Computed values

HgScF4 (R-3m) by SevenNet-0 (machine-learned potential) => formation energy -2.83 eV/atom
ordered W0.5Mo0.5N (R3, No. 146) by MACE-MPA-0 (machine-learned potential) => bulk modulus 445 GPa
F6Pb2Zn (I4/mmm, No. 139) by SevenNet-0 (machine-learned potential) => formation energy -2.29 eV/atom
Al2CoPt (P4/mmm, No. 123), +1% (001) biaxial strain by DFT (PBE) => lattice constant a 3.032 Å, lattice constant c 5.829 Å, density 9.543 g/cm³, mean distance to the nearest neighbour 2.561 Å, shortest distance from Co to its first shell of neighbours 2.528 Å, longest distance from Co to its first shell of neighbours 2.528 Å
Cd2O3SZn2 (P4/mmm, No. 123) by DFT (PBEsol) => density 6.816 g/cm³, mean distance to the nearest neighbour 2.195 Å, lattice constant a 3.336 Å, lattice constant c 9.540 Å, mean distance from the Zn site to its 6 nearest neighbours 2.367 Å
AlGaIn2O6 (Cm, No. 8), +1% biaxial strain in (100), no Poisson relaxation by DFT (PBE) => mean electron effective mass 0.22 m_e
ZrS2, sheet, +2.4% uniaxial strain in its plane, at right angles to a shortest lattice vector by GFN1-xTB (tight binding) => energy relative to the unstrained cell 3.367 meV/atom, uniaxial stress, positive in tension 1.077 N/m
ordered Hg0.125Mg0.875Te (Pm, No. 6) by SevenNet-0 (machine-learned potential) => lowest optical phonon at the zone centre (negative if imaginary) 23.12 cm⁻¹
FeMnPd3Pt3 (P2/m, No. 10) by WC => density of states within about 0.2 eV of the Fermi level 0.772 states/eV per atom, spin polarisation near the Fermi level -1.10 %, largest spin moment on one atom 3.643 μB
MoNTi (I-4m2, No. 119), +1.6% (001) biaxial strain by LAK => density of states within about 0.2 eV of the Fermi level 0.500 states/eV per atom
LaLu2TiO6 (P3m1) by LDA+U => density of states within about 0.2 eV of the Fermi level 0.231 states/eV per atom, spin polarisation near the Fermi level 80.74 %, largest spin moment on one atom 0.742 μB
ordered Si0.5Ge0.5 (P6_3/mmc, No. 194) by MACE-MPA-0 (machine-learned potential) => shear modulus (Hill average) 21.51 GPa, Young's modulus (Hill average) 59.00 GPa, energy relative to the Imm2 structure 337.5 meV/atom
PtRh2Ru3 (P3m1, No. 156), -3% (0001) biaxial strain by SCAN (remark: doubtful: it includes the strain energy of another functional's geometry) => energy relative to the unstrained cell 55.54 meV/atom
Pt2NiCd (C2/m) by LDA (VWN) => computed band gap 0.00 eV
Cd2Zr (I4/mmm, No. 139) by PET-OMAD-S (machine-learned potential) => volume 20.3 Å³/atom
NbO10TaV2 (Pm, No. 6) by hybrid DFT (HSE06) => computed smallest direct gap 3.434 eV
Ag2Al3Co2In3 (Pm, No. 6), -1.5% (001) biaxial strain by vdW-DF-C09 => mean in-plane stress, positive in tension -2.160 GPa
ordered Sn0.5Si0.5O2 (P2, No. 3), uniaxial [010] strain of +1% by DFT (r2SCAN) => volume 14.0 Å³/atom
Cd2S2SeSn2Te (Pmm2, No. 25) by MACE-MPA-0 (machine-learned potential) => formation energy -0.39 eV/atom
defect chalcopyrite HgGa2S4 (I-4) by MACE-MPA-0 (machine-learned potential) => formation energy -0.55 eV/atom
AlB3N4 (Pmm2, No. 25), at a pressure of 1.5 GPa by rev-vdW-DF2 => volume 9.3 Å³/atom
HfSi (Cmmm) by DFT (LDA) => volume 16.6 Å³/atom; vs measured: HfSi (Pnma): volume 16.97 Å³/atom (diffraction)
Al6TaTi (P4/mmm, No. 123), -0.5% (001) biaxial strain by DFT (r2SCAN) => density of states within about 0.2 eV of the Fermi level 0.252 states/eV per atom
CdPbSeTe (Amm2, No. 38) by DFT (PBEsol) => formation energy -0.33 eV/atom